First-principles data

Experimentally, Cs2ZnSn3Se8 (P212121) has a = 7.815, b = 12.653, c = 18.375 Å (293 K, diffraction, on the paper's own axes). vdW-DF2 predicts that Cs2ZnSn3Se8 [P212121] has a lattice constant a of 8.088 Å, a unit cell dimension b of 13.204 Å and a lattice parameter c of 19.317 Å.
In the lab, ReSi (P213) shows a = 4.775 Å (powder). r2SCAN+D3 gives FeSi-type ReSi a lattice constant a of 4.749 Å.
In experiments on YVO4 (I41/amd), a = 7.1, c = 6.27 Å (X-ray diffraction). r2SCAN meta-GGA gives zircon-type YVO4 a lattice constant a of 7.129 Å and a lattice parameter c of 6.284 Å.
Experimentally, FeBr2 (P-3m1) has a saturation moment per atom of 1.416 μB (in a saturating field, 4.2 K, magnetization above the metamagnetic transition at 3.15 T). r2SCAN+D4 predicts that FeBr2 [P-3m1] (remark: in its own antiferromagnetic order) has a magnetic moment per atom of 0.00 μB per atom.
DFT (PBE) gives Cs2Ba3(P2O7)2 [P2_12_12_1] a ΔHf of -2.62 eV atom⁻¹.
Measurements on ZnMn2O4 (I41/amd) find a highest zone-centre phonon of 679 cm⁻¹ (tetragonal spinel, ceramic, 300 K, micro-Raman scattering). SCAN predicts that tetragonal spinel ZnMn2O4 (remark: without LO-TO splitting) has a highest Γ-point phonon frequency of 675 cm⁻¹.
As measured, UAs2 (P4/nmm) has a formation enthalpy of -251 kJ/mol (298 K). r2SCAN, corrected for spin-orbit coupling gives UAs2 [P4/nmm] a ΔHf of -0.91 eV atom⁻¹.
Measurements on HfCo2 (Fd-3m) find a volume of 13.68 Å³/atom (diffraction). optB88-vdW gives cubic Laves phase HfCo2 a V/N of 13.3 Å^3/atom.